r2SCANh gives SrZnO2 in Pnma a computed band gap of 3.67 eV. Measurements on SrZnO2 (Pnma) find a band gap of 3.95 eV (nanostructure, optical absorption edge).